1. KZnSb (space group P63/mmc), (11-21) surface: DFT (PBE) surface energy 0.39 J/m2
2. AgBiO2 (space group P21/m): HSE06 hybrid DFT theoretical band gap 2.22 eV
3. SrAlSiN3 (space group Cc): an estimate of Ce³⁺'s light (PBEsol ΔSCF and a learned potential's force constants, scaled to measurement) estimated energy of Ce³⁺'s 5d-4f emission 2.52 eV
4. trigonal MgAlCH (space group No. 156): r2SCAN meta-GGA energy of formation -0.14 eV/atom
5. monoclinic Ga15AlO16(OH)16 (space group No. 6): r2SCAN meta-GGA density 5.10 g/cm³, energy above competing phases 1 meV/atom, cohesive energy 4.50 eV/atom
6. cubic Hf2RePd (211) (space group No. 225): r2SCAN+rVV10 work function 3.87 eV
7. ZnTe with 45% CdTe, doped with 10^20.3 cm⁻³ Li and 10^19.5 cm⁻³ S, grown at 1000 °C with anion share 1: r2SCAN log10 of the holes per cm³ 20.23, log10 of the compensating charge per cm³ 18.73, log10 of the solubility per cm³ 21.00, supersaturation -0.166 eV
8. monoclinic RbBiF4 (space group No. 11): r2SCAN meta-GGA net moment 0.00 μB/atom
9. orthorhombic LaIn2 (011) (space group No. 74): r2SCAN+rVV10 surface energy 0.94 J/m2
10. GaAs containing 10^18.85 Be atoms/cm³, grown at 1000 °C and anion richness 0 (0 = anion-poor, 1 = anion-rich): r2SCAN log10 of the holes per cm³ 18.85, log10 of the solubility per cm³ 20.04, supersaturation -0.589 eV
11. HfN on 2.1 nm HfO2 and 0.5 nm SiO2, oxygen plane with 2 C and 1 N: Tsu-Esaki tunnelling with the PBEsol/HSE06 barrier and PBEsol band mass log10 of the gate leakage -3.52 A/cm²
12. monoclinic HfNF (space group No. 11): r2SCAN meta-GGA volume 12.5 Å³/atom